r2SCAN predicts that hexagonal W₃Mn₃Be₂B in P-62m, #189 has a density of 12.73 g/cm³, an energy above competing phases of 51 meV/atom, a cohesive energy of 5.44 eV/atom and a states at Fermi level of 0.11 per eV per atom. r2SCAN predicts that tetragonal AgRe₂O₈ in P-4m2, #115 has a density of 4.53 g/cm³ and a cohesive energy of 5.04 eV/atom. In experiments on NaMnCrF6 (phase not stated), the saturation moment per atom is 0.67 μB (4.2 K). PBE predicts that trigonal NaMnCrF₆ in P-31c, #163 has a magnetic moment of 0.89 μB per atom. r2SCAN gives hexagonal ScNbGe in P-62m, #189 a density of 6.18 g/cm³, an energy above competing phases of 160 meV/atom, a cohesive energy of 5.34 eV/atom and a states at Fermi level of 0.74 per eV per atom. r²SCAN+rVV10 gives orthorhombic AlIrS₃ in Pna2₁, #33 a magnetic moment of 0.00 μB per atom. spin-polarised G0W0@HSE06 (with PBEsol+U's spin-orbit coupling added) gives cubic AgCoF₃ in Pm-3m, #221 (start: HSE06) a band gap by G0W0 from HSE06 with spin-orbit coupling of 3.61 eV and a splitting of the conduction edge between the spins by G0W0 from HSE06 with spin-orbit coupling of 0.00 eV. r2SCAN predicts that trigonal ZrBe₂Si₂ in P-3m1, #164 (nonmagnetic calculation) has a volume of 14.8 Å³ per atom. HSEsol predicts that K10Pd5Cl24 in P4mm has a volume of 27.6 Å³ per atom. r2SCAN gives tetragonal ThFeGe in I4₁md, #109 a magnetic moment of 0.00 μB per atom. As measured, CsPrCdTe3 (Cmcm) has a volume of 38.59 Å³/atom (293 K, diffraction). r2SCAN predicts that orthorhombic CsPrCdTe₃ in Cmcm, #63 has a volume of 40.3 Å³ per atom. r²SCAN+rVV10 gives monoclinic FeCl₄ in P2/m, #10 a volume of 22.5 Å³ per atom. r2SCAN gives tetragonal YFe₄Al₄Si₄ in I4/mmm, #139 a largest atomic moment of 1.85 μB, a magnetisation of 0.00 T, a size of the spin polarisation at Fermi level of 0.0 % and a lead of parallel spins over the best other order of -59.8 meV per magnetic atom.